formula	space group	system	functional	remark	result	experimental value
Bi$_3$SbSTe$_5$	Cm, monoclinic	neutral Te-site vacancy (site 1 of 5), 30-atom cell	SCAN+rVV10	-	calculated largest E$_g$ near the Fermi energy 0.302 eV; calculated energy gap between occupied and unoccupied states 0.302 eV	-
Ta$_2$W$_2$O$_{11}$	R-3m, rhombohedral	Zr at the Ta position, 1 in 4	DD-r2SCANH	-	calculated largest E$_g$ near the Fermi energy 4.085 eV; calculated energy gap between occupied and unoccupied states 0.000 eV; total spin magnetic moment of the cell 1 μ_B; maximum site-projected spin moment 0.347 μ_B	-
Na$_2$CdSiSe$_4$	I-4, tetragonal	vanadium at the Si position, 1 in 4	r2SCAN	doubtful	calculated largest E$_g$ near the Fermi energy 0.743 eV	-
MgZn$_6$O$_7$	R3m, rhombohedral	-	PBEsol	-	calculated largest E$_g$ near the Fermi energy 0.797 eV; calculated energy gap between occupied and unoccupied states 0.797 eV	-
RbKAgP	P2$_1$/m, monoclinic	neutral K on the Rb site, 32-atom cell	HSE06	-	calculated largest E$_g$ near the Fermi energy 1.805 eV; calculated energy gap between occupied and unoccupied states 1.805 eV	-
Sn$_5$PbSiO$_8$	Imm2, orthorhombic	far pair	LC-ωPBE	-	calculated largest E$_g$ near the Fermi energy 6.737 eV; calculated energy gap between occupied and unoccupied states 6.737 eV	-
Pb$_4$Cd$_3$SnSe$_8$	Pm, monoclinic	-	HSE06	-	calculated largest E$_g$ near the Fermi energy 0.743 eV; calculated energy gap between occupied and unoccupied states 0.743 eV	-
KBa$_4$Bi$_3$O	Fmmm, orthorhombic	Eu at the Ba position, 1 in 16	HSE06	doubtful	calculated largest E$_g$ near the Fermi energy 1.304 eV	-
LiNbO3-type nickel titanate	-	-	HSE06	not the ground state	calculated largest E$_g$ near the Fermi energy 3.863 eV; calculated energy gap between occupied and unoccupied states 3.863 eV; maximum site-projected spin moment 1.731 μ_B	NiTiO3 (R-3): ordered moment = 2.3 μB (for Ni, neutron diffraction)
wurtzite cadmium selenide	P6$_3$mc, hexagonal	Hg at the Cd position, 1 in 18	r2SCAN50	-	calculated largest E$_g$ near the Fermi energy 3.848 eV; calculated energy gap between occupied and unoccupied states 3.848 eV	undoped CdSe (α, P63mc): band gap = 1.74 eV (298 K)
Ga5Al2Sb7	P1	neutral Sb-on-Ga antisite (site 2 of 3), 28-atom cell	HSE06	-	calculated largest E$_g$ near the Fermi energy 0.582 eV; calculated energy gap between occupied and unoccupied states 0.246 eV	-
LuNbN2	P63/mmc	-	HSE06	-	calculated largest E$_g$ near the Fermi energy 0.673 eV; calculated energy gap between occupied and unoccupied states 0.673 eV	-
Hg3ZnSeTe3	Pmm2	Sb substituting for Hg (next to 2 Se and 2 Te), 1 in 12	WC	-	calculated largest E$_g$ near the Fermi energy 0.449 eV; calculated energy gap between occupied and unoccupied states 0.000 eV	-
In2Ga2P3As	Cm	Si substituting for In (next to 1 As and 3 P), 25% Si	HSE06	-	calculated largest E$_g$ near the Fermi energy 1.293 eV; calculated energy gap between occupied and unoccupied states 0.000 eV	-
α-PbO2-type germanium dioxide	Pbcn, orthorhombic	-	mTASK	-	calculated largest E$_g$ near the Fermi energy 3.743 eV; calculated energy gap between occupied and unoccupied states 3.743 eV	GeO2 (rutile, P42/mnm): band gap = 4.68 eV
In3Ga5Se6S2	Pm	Al substituting for Ga (site 4 of 5), 1 in 10	HISS	-	calculated largest E$_g$ near the Fermi energy 1.992 eV; calculated energy gap between occupied and unoccupied states 1.992 eV	-
Ba2In2O5	Ima2	Ga substituting for In (6-fold site), 1 in 8	HSE06	doubtful: the cell isn't fully relaxed	calculated largest E$_g$ near the Fermi energy 2.376 eV; calculated energy gap between occupied and unoccupied states 2.376 eV	Ba2In2O5 (Ima2): optical gap = 2.94 eV (at an unstated temperature, by diffuse reflectance spectroscopy, on a polycrystal)
cadmium sulfate	Cmcm, orthorhombic	F at the O position (2-fold site), 1 in 24	HSE06	-	calculated largest E$_g$ near the Fermi energy 4.516 eV; calculated energy gap between occupied and unoccupied states 0.000 eV	-
BeTl$_2$GeTe$_4$	I-42m, tetragonal	-	HSE06	-	calculated largest E$_g$ near the Fermi energy 0.879 eV; calculated energy gap between occupied and unoccupied states 0.879 eV	-
BaLaNiRuO6	I-4	Cr substituting for Ru, 1 in 4	HSE06	doubtful	calculated largest E$_g$ near the Fermi energy 1.877 eV	-
Mg2BiAsO6	Cmcm	-	SCAN+rVV10	-	calculated largest E$_g$ near the Fermi energy 3.801 eV; calculated energy gap between occupied and unoccupied states 3.801 eV	-
Sr2CaWO6	P21/c	-	r2SCAN+SOC	-	calculated largest E$_g$ near the Fermi energy 3.546 eV; calculated energy gap between occupied and unoccupied states 3.546 eV	band gap = 3.51 eV (double perovskite, powder, optical gap quoted from earlier work)
ordered GaP$_{0.25}$As$_{0.75}$	Cm, monoclinic	C at the As position (site 6 of 6), 1 in 12	r2SCAN	-	calculated largest E$_g$ near the Fermi energy 1.040 eV; calculated energy gap between occupied and unoccupied states 0.000 eV	GaP0.25As0.75 (alloy, F-43m): band gap = 1.72 eV (film, photoluminescence)
Zn2SSe	Pmc21	neutral Cu interstitial, 32-atom cell	HSE06	-	calculated largest E$_g$ near the Fermi energy 2.334 eV; calculated energy gap between occupied and unoccupied states 0.000 eV	-
In$_4$GaP$_2$As$_3$	C2, monoclinic	Hg at the In position (next to 3 As and 1 P), 1 in 12	HSE06	-	calculated largest E$_g$ near the Fermi energy 0.743 eV; calculated energy gap between occupied and unoccupied states 0.000 eV	-
Al$_3$PAs$_2$	I-4m2, tetragonal	-	mBEEF	-	calculated largest E$_g$ near the Fermi energy 2.022 eV; calculated energy gap between occupied and unoccupied states 2.022 eV	-
silica	P2$_1$2$_1$2$_1$, orthorhombic	Sn at the Si position (site 1 of 2), 6.25% Sn	rev-vdW-DF2	-	calculated largest E$_g$ near the Fermi energy 4.403 eV; calculated energy gap between occupied and unoccupied states 4.403 eV	undoped SiO2 (amorphous, fused silica): band gap = 9.0 eV (298 K)
Ca2HfThBr12	Pmm2	neutral vacancy on the Br sublattice (VBr) (site 3 of 8), 32-atom cell	rVV10	-	calculated largest E$_g$ near the Fermi energy 1.208 eV; calculated energy gap between occupied and unoccupied states 0.000 eV	-
Mn$_2$FeTaO$_6$	R3, rhombohedral	Cr at the Mn position (site 1 of 2), 1 in 8	r2SCAN	-	calculated largest E$_g$ near the Fermi energy 0.806 eV; calculated energy gap between occupied and unoccupied states 0.000 eV	-
BaNCOI	Pnma, orthorhombic	As at the C position, 1 in 8	DD-RSH-CAM	doubtful	calculated largest E$_g$ near the Fermi energy 3.150 eV	-
GaAlPSb	P3m1, trigonal	neutral Sb on the P site (site 1 of 3), 48-atom cell	HSE06	-	calculated largest E$_g$ near the Fermi energy 0.356 eV; calculated energy gap between occupied and unoccupied states 0.356 eV	-
Al$_7$As$_6$Sb	Cm, monoclinic	-	r2SCAN-L	-	calculated largest E$_g$ near the Fermi energy 1.368 eV; calculated energy gap between occupied and unoccupied states 1.368 eV	-